DFT results

dititanium carbide (Ti2C) (space group #227), lanthanum atom occupying a titanium lattice site (LaTi), substitution level 1/32; HSE06 (remark: doubtful: it includes the strain energy of another functional's geometry); substitution energy E_sub 3.35 eV
Hf2TiSiC4 (space group #156), scandium atom occupying a titanium lattice site (ScTi), substitution level 1/4; r2SCAN; substitution energy E_sub 1.34 eV
ScSeS (space group P21), (100) surface, 14.7 Å film; PBEsol (remark: doubtful: the cells may differ in a second way, such as a distortion that only some of them made, so their differences needn't come from the stated change); electron affinity χ 4.04 eV
Ni9Si2Sb (space group #123); HSE06; formation energy from the elements -0.31 eV atom⁻¹
In4S2Se3Te (space group Pm), sheet, 1 layer; rVV10; cleavage energy E_cl 0.34 J/m2
K3ScH4F2 (space group #2); DD-RSH-CAM; calculated band-gap energy 6.59 eV
CoPbO6At (space group #149); r2SCAN+rVV10 (remark: doubtful: it includes the strain energy of another functional's geometry); formation energy from the elements -0.87 eV atom⁻¹
TiP2O6F2 (space group #147), sheet, thickness of 2 layers; HSE06+D3; calculated band-gap energy 4.88 eV
TiSn3S2Se6 (space group #8), sheet, thickness of 2 layers; LDA; average DOS within approximately ±0.2 eV of the Fermi level 0.143 states/eV per atom
HfTiAl4 (space group F-43m), neutral Ti vacancy, 48-atom cell, from the pure elements; AM05 (remark: doubtful: it includes the strain energy of another functional's geometry); formation energy E_f 3.03 eV
HfRu3C (space group Pm-3m); rMS-RPBEl; average DOS within approximately ±0.4 eV of the Fermi level 0.303 states/eV per atom
ZrTa2 (space group #194); HISS; calculated band-gap energy 0.00 eV
Fe8CoRhPt2 (space group C2/m); r2SCAN; average DOS within approximately ±0.4 eV of the Fermi level 0.622 states/eV per atom; spin polarization near the Fermi level -59.68 %; max. atomic spin moment m_s 3.053 Bohr magnetons; energy of mixing ΔE_mix (reference states: Fe4RhPt and Fe4CoPt, both in space group Cmmm) -0.478 meV per atom
In3Bi3Se8 (space group R-3m), Ge substituting for Bi, 1 in 6; HSE06; average DOS within approximately ±0.4 eV of the Fermi level 0.184 states/eV per atom
Mo2IrCo (space group P4/mmm), (110) surface, 5.7 Å film; HSE06; calculated band-gap energy 0.00 eV
Y2ScN3 (space group #71), (010) surface, t_film = 9.5 Å; MS-PBEl; calculated minimum vertical band gap 0.488 eV
CsGdZnTe3 (space group #63), phosphorus atom occupying a tellurium lattice site (PTe) (4-fold site), substitution level 1/18; r2SCAN; net spin magnetisation per cell 41 Bohr magnetons; max. atomic spin moment m_s 7.041 Bohr magnetons
Sc3InGaN5 (space group #44), (010) surface, t_film = 6.8 Å; HSE06; calculated band-gap energy 1.98 eV
Cs2HfBr2Cl3I (space group #42); vdW-DF-cx; m_h* (harmonic average over directions) 0.764 m_e; energy of mixing ΔE_mix (reference states: Cs2HfBr5I and Cs2HfCl5I, both in space group I4mm) 3.195 meV per atom
W3Mo2S10 (space group Cm), sheet, 1 layer; r2SCAN+D3(BJ); electron affinity χ 4.16 eV
TiWN2 (space group #156); r2SCAN; unit-cell edge length a 3.071 angstrom; c lattice constant 11.64 angstrom
La3Pt2Si4 (space group #12), neutral lanthanum-on-platinum antisite (LaPt), simulation box of 27 atoms; rSCAN; average DOS within approximately ±0.4 eV of the Fermi level 0.524 states/eV per atom
SnGeS2Se2 (space group #8), sheet, thickness 1 layer; PBEsol+D3(BJ) (remark: doubtful); valence band maximum below the vacuum level 5.86 eV
CoNiGe, (10-10) film, ca. 11 Å thick, in the ordered crystal's own setting, outermost Co sites occupied by Ir; HSE06 (remark: doubtful); work function 4.84 eV
Sn3Ge2Se10 (space group #2), neutral interstitial tin (Sn_i), simulation box of 30 atoms; r2SCAN+D3(BJ); calculated energy separation between the highest filled and lowest empty states 0.000 eV
ZnGaNS (space group #26); HSE06; formation energy from the elements -0.54 eV atom⁻¹
monoclinic silver(I) carbonate; HSE06; calculated largest energy gap near the Fermi level 2.053 eV; calculated energy separation between the highest filled and lowest empty states 2.053 eV; vs lab value: band gap 2.5 eV (monoclinic)
Cd2SnS4 (space group #121); PBEsol; volume per atom 25.8 Å^3/atom
SnGe11 (space group R3), In substituting for Sn, 1 in 4; r2SCAN; unit-cell edge length a 7.007 angstrom; c lattice constant 20.10 angstrom; average of the 4 shortest interatomic distances from the doping site 2.584 angstrom; ΔV/V (per-atom volumes) -0.116 %
VMoTaO6 (space group #113), (101) surface, t_film = 8.3 Å; HSE06; calculated minimum vertical band gap 0.914 eV
AgVF6 (space group #12); HSE06; calculated minimum vertical band gap 2.076 eV
cubic trizinc dinitride, lithium atom occupying a zinc lattice site (LiZn), substitution level 1/24; HSE06; calculated largest energy gap near the Fermi level 0.952 eV; calculated energy separation between the highest filled and lowest empty states 0.000 eV; vs lab value: Zn3N2 (Ia-3): band gap 0.99 eV (film, optical gaps extrapolated to remove the Moss-Burstein shift)